compound, space group, system, theory, remark, mean atomic volume [Å^3/atom], observed
rubidium tantalate, Pm-3m, -, MACE-MPA-0 (machine-learned potential), -, 13.5, RbTaO3 (C2/m): volume = 16.53 Å³/atom (diffraction)
YNMO, P-6m2, -, MACE-MPA-0 (machine-learned potential), -, 12.9, -
ZrO2, P42/nmc, -3% biaxial strain in the (001) plane, rigid-ion Morse (force field), doubtful, 10.5, unstrained ZrO2 (P42/nmc): volume = 11.13 Å³/atom (diffraction)
InPdLi₂, F-43m, at 5 GPa, r²SCAN+SOC, -, 15.0, -
Sn₂GaCuO₆, R3, -, PBE, -, 11.9, -
SnSiS₂Se₂, P2/m, -, PBE+D3(BJ), -, 22.1, -
PbGe2C, R3m, +0.8% biaxial strain in the (11-20) plane, PBEsol, -, 20.9, -
InGa2As3, Imm2, +0.5% biaxial strain in the (010) plane, MACE-MPA-0 (machine-learned potential), -, 25.8, -
CrHg₂O₄, I4/mmm, -, PBE, -, 13.1, -
GaInN₂, P3m1, -3% biaxial strain in the (11-20) plane, AM05, -, 13.2, -
SnSiO4, P-421m, -, PBE, -, 10.3, -
IrWO₄, Cmmm, -, LDA, -, 10.7, -
Ge2BC2, I4/mmm, -, PET-MAD-S 1.6 (machine-learned potential), -, 12.1, -
Nb₄CN₃, P-3m1, -, PBE, -, 10.9, -
Co₄CdMgO₈, F-43m, -1.5% biaxial strain in the (110) plane, PBE, -, 10.1, -
GeHf₂N₄, Pm, -, PET-MAD-S 1.6 (machine-learned potential), -, 14.9, -
Ni₃Pt₂Co₃, P4mm, -, PET-OMat-S (machine-learned potential), -, 12.1, -
Al4C2Ge, R3m, at 4 GPa, PET-OMat-S (machine-learned potential), -, 13.9, -
Ga₃AlN₄, P3m1, -, GFN1-xTB (tight binding), -, 12.8, -
Ni₃LiNa₂O₆, P-1, -, PBEsol, -, 9.3, -
triiron tetraselenide, C2/m, spins alternating (010) planes, LDA, -, 14.7, Fe3Se4 (C2/m): volume = 17.70 Å³/atom (diffraction)
silicon, -, -, PBE, -, 20.4, volume = 20.02 Å³/atom (diffraction)
Pd₂SrSb₂, I4/mmm, at 8 GPa, PBE, -, 22.5, -
Ga3Al, I4/mmm, at 4 GPa, PBE, -, 17.2, -